First-principles data

Crystal & Space group & experiment & Theory & Remark & Result \\
\hline
MgO & Fm-3m & volume = 9.35 Å³/atom (300 K, diffraction) & PBE0 & - & average volume per atom 9.3 A^3/atom \\
orthorhombic MgPdAl & Amm2, No. 38 & - & r²SCAN & - & formation energy -0.54 eV per atom \\
orthorhombic Hf$_2$ZrN$_4$(201) & Pnma, No. 62 & - & r²SCAN & perhaps lowered by a distortion & surface energy per unit area 1.80 J m⁻² \\
RbFeTi3O8 & Cm & - & r²SCAN+U & - & average volume per atom 11.9 A^3/atom \\
tetragonal NaAg$_8$Al$_4$ & I4/mmm, No. 139 & - & r²SCAN+rVV10 & - & equilibrium crystal shape (ECS) elongation 1; ECS flatness 1.051; area fraction of the dominant facet family in the Wulff shape 26 %; average surface energy γ$_{avg}$ of the Wulff particle 1.22 J m⁻²; 5 nm particle formation energy 0.091 eV per atom; equilibrium crystal shape (ECS) sphericity Ψ 0.97 \\
Zr3Mn4Si4 & Immm & - & r²SCAN & - & largest site-resolved magnetic moment 2.99 μB; magnetization 0.00 T; absolute spin polarisation at the Fermi level 0.00 %; energy advantage of parallel spin alignment over the best alternative arrangement -69 meV per magnetic atom \\
orthorhombic Ti$_2$Ga$_3$Al & Cmmm, No. 65 & - & r²SCAN & - & elastic shear modulus 78 GPa; E-modulus 192 GPa \\
LaPa2O6 & P-3m1 & - & HSE06 & the magnetic order is undecided & largest site-resolved magnetic moment 0.72 μB; magnetization 0.09 T \\